Simulation summary

- Bi2Ga4O9 (Pbam): MS2 volume 13.0 Å³/atom; vs experimental value: volume = 12.27 Å³/atom (293 K, diffraction)
- uvarovite (Ca3Cr2Si3O12): r2SCAN+U, at 300 K with vibrations volume 10.9 Å³/atom; vs experimental value: volume = 10.79 Å³/atom (diffraction)
- La2Zr2O7 pyrochlore: RPBE volume 14.9 Å³/atom; vs experimental value: volume = 14.35 Å³/atom (diffraction)
- σ-Ta2Al (P42/mnm): LDA volume 16.3 Å³/atom